DFT results

Crystal & Symmetry & System & Method & Remark & Result & experimental value \\
\hline
LaScAl$_{2}$O$_{6}$ & Imm2 & (100) facet, 5.3 Å thick film & DFT (r2SCAN) & doubtful: the cells may differ in a second way, such as a distortion that only some of them made, so their differences needn't come from the stated change & surface energy 1.25 J/m2 & - \\
CdI2-type MgBr$_{2}$ & P$\bar{3}$m1 & two-dimensional crystal, 1L nanosheet & HSE06@PBE & - & E$_{vac}$ − E$_{VBM}$ 8.12 eV & - \\
MgPb$_{2}$ & P$\bar{6}$m2 & $\mathrm{Bi_{Pb}}$ (next to 6 Mg and 6 Pb), 1 of 16 replaced & DFT (r2SCAN) & doubtful: it includes the strain energy of another functional's geometry & substitution energy 0.10 eV & - \\
CuI & P3m1 & two-dimensional crystal, thickness of 2 layers & r²SCAN+D3(BJ) & - & electron affinity χ 2.52 eV & CuI (F-43m): electron affinity = 3 eV \\
Na3BiO4 & P2/c & Li substituting for Na (site 3 of 3), 1 in 12 & DFT-PBEsol & - & theoretical maximum gap around the Fermi energy 2.272 eV; theoretical energy gap between occupied and unoccupied states 1.145 eV & undoped Na3BiO4 (monoclinic, P2/c): band gap = 2.61 eV (powder) \\
diamond-cubic Ge & Fd$\bar{3}$m & $\mathrm{Va_{Ge}}^{0}$, vs. pure elements, 32 atoms/cell & DFT-PBEsol & - & defect formation enthalpy ΔH$_{f}$ 2.50 eV & Ge (Fd-3m): vacancy formation energy = 192.9 kJ/mol \\
ordered In$_{0.5}$Al$_{0.5}$P$_{0.5}$As$_{0.5}$ & Pm & $\mathrm{Sn_{As}}$ (site 2 of 3), 1 of 6 replaced & DFT-PBE & - & theoretical maximum gap around the Fermi energy 0.242 eV; theoretical energy gap between occupied and unoccupied states 0.000 eV & - \\
LiIO$_{3}$ & P3 & $\mathrm{Sn_{I}}$, 1 of 6 replaced & DFT (r2SCAN) & - & net spin magnetisation per cell 1 Bohr magnetons; largest single-site spin moment (m$_{max}$) 0.184 Bohr magnetons & - \\
antifluorite Be$_{2}$B & Fm$\bar{3}$m & $\mathrm{Va_{B}}^{0}$, 48-atom host supercell, Be-rich regime & DFT-PBE & doubtful & defect formation enthalpy ΔH$_{f}$ 0.71 eV & - \\
ordered Ga$_{0.5}$Al$_{0.5}$N & - & film with its surfaces parallel to the (11$\bar{2}$0) planes, thickness of about 8 Å, with substitution of the outermost Ga by In & r²SCAN+rVV10 & - & E$_{vac}$ − E$_{VBM}$ 5.36 eV & - \\
NbWS$_{2}$Se$_{2}$ & Cm & - & PBE+D3(BJ) & - & cell volume per atom 19.3 Å3/atom & - \\
YScIn$_{2}$N$_{4}$ & C2/m & (010) facet, 5.0 Å thick film & DFT-PBE & - & surface energy 2.00 J/m2 & - \\
Zr4Co4BiSb3 & P-43m & - & DFT-PBEsol & - & conduction-band effective mass 1.68 m0 & - \\
In$_{2}$AlAs$_{3}$ & P3m1 & (11$\bar{2}$0) facet, 4.3 Å thick film & DFT-PBE & - & surface energy 0.40 J/m2 & - \\
CaH2 & Fm-3m & (110) surface, 5.7 Å film & SevenNet-0 (machine-learned potential) & - & surface energy 0.60 J/m2 & - \\
BNbO$_{4}$ & I4$_{1}$/amd & $\mathrm{Va_{B}}^{0}$, 36-atom host supercell & DFT (r2SCAN) & doubtful: the moment doesn't fit the electron count, so bands are partly filled on this k-mesh & net spin magnetisation per cell 2.882 Bohr magnetons; largest single-site spin moment (m$_{max}$) 0.524 Bohr magnetons & - \\
GeSe$_{2}$ & I$\bar{4}$2d & (110) facet, 12.8 Å thick film & hybrid DFT (HSE06) & - & theoretical lowest direct bandgap 2.395 eV & bulk GeSe2 (P21/c): band gap = 2.5 eV (crystalline) \\
ordered W$_{0.5}$Mo$_{0.5}$Se$_{2}$ & P$\bar{6}$m2 & vanadium on the Mo site, doped at 1 in 4, biaxially strained by -1.6% in the (0001) plane & PET-OMat-S (machine-learned potential) & doubtful: it includes the strain energy of another functional's geometry & substitution energy -0.12 eV & - \\
MoIr & R$\bar{3}$m & - & DFT-PBE & - & electronic density of states near the Fermi level (within about 0.4 eV) 0.814 states/eV per atom & - \\
ScHfCu2 & P4/mmm & (110) surface, 9.0 Å film & DFT-PBEsol & - & electron work function 3.80 eV & - \\
P2S3 & C2/m & - & PBE+D3(BJ) & - & crystal density 2.813 g/cc; ⟨d$_{NN}$⟩ 2.195 Å; unit-cell parameter a 12.61 Å; lattice parameter b 3.380 Å; lattice constant c 8.768 Å; lattice parameter β (conventional cell) 92.61 deg & - \\
ordered Ba$_{0.5}$Sr$_{0.5}$Ti$_{0.5}$Hf$_{0.5}$O$_{3}$ & I$\bar{4}$ & - & MACE-MPA-0 (machine-learned potential) & - & modulus of rigidity (Hill average) 94.18 GPa; polycrystalline Young's modulus (Hill) 236.3 GPa; max. Γ phonon freq. (computed cell) 776.6 cm^-1; ν (Hill average) 0.254; aggregate compressional wave velocity V$_{P}$ 6.533 km/s; transverse elastic wave velocity in the polycrystal 3.750 km/s & - \\
HfSi$_{2}$GeO$_{8}$ & P$\bar{1}$ & - & DFT (r2SCAN) & doubtful: it includes the strain energy of another functional's geometry & ΔE$_{f}$ -2.79 eV atom⁻¹ & - \\
CsGaS$_{2}$-mC16 & - & (001) facet, 8.3 Å thick film & DFT-PBE & - & electron affinity χ 2.66 eV & - \\